HfNbCGe (space group P-3m1), on the lattice of HfNbCSn; PBEsol; density of states within about 0.2 eV of the Fermi level 0.405 states/eV per atom
B3 Hf2 (space group #63); r2SCAN; density of states within about 0.2 eV of the Fermi level 0.263 states/eV per atom
Hf2 Ni1 Si4 Ta1 (space group #25); LDA; density of states within about 0.2 eV of the Fermi level 0.519 states/eV per atom
Hf1 Se1 Te1 (space group #5); LDA; density of states within about 0.2 eV of the Fermi level 0.221 states/eV per atom
Ag1 Co2 Ru2 (space group #107), on the lattice of Ru2Co2Cu; rVV10; density of states within about 0.2 eV of the Fermi level 1.228 states/eV per atom; spin polarisation near the Fermi level 3.99 %; largest spin moment on one atom 0.506 μB
Np1 Os2 (space group #227); LDA; density of states within about 0.2 eV of the Fermi level 1.705 states/eV per atom; shear modulus (Hill average) 38.05 GPa; Young's modulus (Hill average) 108.9 GPa; largest spin moment on one atom 2.750 μB; Poisson's ratio (Hill average) 0.431; longitudinal speed of sound in a polycrystal 3.928 km/s [measured: ordered moment 0.4 μB (polycrystal, for Np, Mössbauer hyperfine field)]
Mo1 O2 P1 Sr1 (space group #123); r2SCAN+rVV10; density of states within about 0.2 eV of the Fermi level 0.305 states/eV per atom
Cr4NiGaC2 (space group P-6m2); MN12-L; density of states within about 0.2 eV of the Fermi level 0.860 states/eV per atom